Simulation summary

| compound | space group | system | lab value | method | remark | result |
|---|---|---|---|---|---|---|
| vanthoffite Na6FeS4O16 | - | - | - | r²SCAN+rVV10 | - | bulk modulus 49 GPa |
| Ti3Zn2In2 intermetallic | Cmmm, No. 65 | - | - | r²SCAN | - | mass density 6.89 g/cm^3; energy relative to competing phases 24 meV/atom; cohesive energy per atom 3.37 eV/atom; electronic DOS g(EF) 0.47 per eV per atom |
| K2PbTe2 (potassium lead telluride) | Cmc2_1, No. 36 | neutral Te monovacancy | - | r²SCAN+rVV10 | - | change in total supercell magnetisation on introducing a vacancy 0.00 μ_B |
| BaHfN2 | P4/nmm | gap: HSE06, wavelength: 589, thickness: 500 | - | r²SCAN+rVV10 with independent particles and HSE06's gap, at 589 nm | - | n at 589 nm (for ħω < direct Eg) 2.72; optical birefringence at λ = 589 nm (provided ħω is below the direct bandgap) 0.067 |
| Nb2CH2 | P-3m1, No. 164 | - | - | r²SCAN | - | shear modulus G 109 GPa; Young's modulus (Y) 280 GPa |
| Y5S7 (yttrium sulfide) | C2/m, No. 12 | - | - | r²SCAN | - | volume 22.9 Å^3/atom |
| potassium neodymium tungstate | C2/m, No. 12 | neutral O monovacancy | - | r²SCAN | 4f moments left out | change in total supercell magnetisation on introducing a vacancy 0.00 μ_B |
| pyrochlore yttrium pyrogermanate | - | - | - | r²SCAN for the defects, against the other code's G0W0 band edges | - | p-type pinning level above the G0W0 valence band edge 1.83 eV; n-type pinning energy below the G0W0 conduction band minimum 0.86 eV |
| Y3Au4Ga4 intermetallic | Immm, No. 71 | - | - | r²SCAN | - | volume 20.3 Å^3/atom |
| YCu2Te3 | C2/m | - | - | PBEsol | - | heat of formation -0.58 eV/atom |
| Pr3Si2S8Cl | C2/c | - | volume 23.02 Å³/atom (diffraction) | r²SCAN | - | volume 23.8 Å^3/atom |
| GaCu2BO4 | I-4, No. 82 | - | - | HSEsol | - | volume 9.5 Å^3/atom |
| Nb3Al2N | P4132 | - | density 6.61 g/cm³ (cubic, X-ray density from lattice parameter) | r²SCAN | - | mass density 6.61 g/cm^3; energy relative to competing phases -39 meV/atom; cohesive energy per atom 6.01 eV/atom; electronic DOS g(EF) 0.33 per eV per atom |
| TiFe3Bi3SrO12 | R3, No. 146 | - | - | r²SCAN+U | - | mass density 7.49 g/cm^3; energy relative to competing phases 17 meV/atom |
| Cu2ZnIn2S5 (copper zinc indium sulfide) | I-42d, No. 122 | - | - | r²SCAN+rVV10 | - | bulk modulus 78 GPa |
| MgAuGa intermetallic | P-62m, No. 189 | - | - | r²SCAN | - | mass density 9.11 g/cm^3; energy relative to competing phases -34 meV/atom; cohesive energy per atom 3.11 eV/atom; electronic DOS g(EF) 0.27 per eV per atom |